Computed values

SnGe$_{2}$Si$_{2}$ [Imm2] by r²SCAN -> mean atomic volume 23.8 Å3/atom
TaHfYO$_{6}$ [P-31c] by vdW-DF-cx -> enthalpy of formation -3.59 eV atom⁻¹
Sb$_{8}$SeS$_{5}$Te$_{6}$ [Pm] by rev-vdW-DF2 -> calculated energy gap 0.19 eV
MnAgS$_{2}$ [R3m] by GGA-PBEsol -> mean density of states in a window of roughly ±0.2 eV centred on E$_{F}$ 0.423 states/eV per atom, Fermi-surface average of v$_{F}$ 2.790 10⁵ m/s, spin polarization P close to the Fermi level -48.89 %, maximum local spin moment 2.084 μ_B, MAE (positive for easy axis) -0.064 meV atom⁻¹, volumetric magnetocrystalline anisotropy K$_{mc}$ (positive for easy axis, negative for easy plane) -0.640 MJ/m³
RuIr$_{5}$Ta$_{2}$C$_{4}$ [I4/mmm] by GGA-PBEsol -> enthalpy of formation 0.69 eV atom⁻¹
HfCr3C2N2 [R-3m] by GGA-PBEsol (remark: not the ground state; doubtful) -> density 8.566 g/cm^3, lattice parameter c 28.65 Å, average Cr-site bond length (6 nearest neighbors) 2.067 Å
AlLuH$_{4}$F$_{2}$ [I4/mmm] by GGA-PBEsol -> enthalpy of formation -1.31 eV atom⁻¹
Bi2TeSeS [C2/m] by rev-vdW-DF2 -> calculated minimum direct band gap 0.184 eV
RuSn$_{2}$ZrBa$_{4}$O$_{12}$ [R-3m] by r²SCAN -> mean atomic volume 15.0 Å3/atom
Ca3ZnO [Pm-3m], -1% biaxial strain in the (110) plane by GGA-PBEsol -> calculated energy gap 0.00 eV
Cu$_{3}$Ag$_{5}$ [P2/m] by EAM (force field) -> bulk modulus B$_{0}$ 121 GPa
IrCuZn6 [Pmm2] by MACE-MPA-0 (machine-learned potential) -> mean atomic volume 13.9 Å3/atom
Pd$_{5}$V [Cmmm] by GGA-PBEsol -> net magnetization 0.10 μ_B/atom
C$_{16}$H$_{22}$Br$_{6}$F$_{2}$N$_{2}$Pb [P-1] by BEEF-vdW -> enthalpy of formation -0.31 eV atom⁻¹
rhombohedral KNbO3 [R3m], -4.5% biaxial strain in the (11-20) plane by SCAN+rVV10 -> calculated energy gap 2.51 eV
Fe3Si [Fm-3m] by r²SCAN -> mean atomic volume 11.1 Å3/atom; vs lab value: volume 11.34 Å³/atom (diffraction)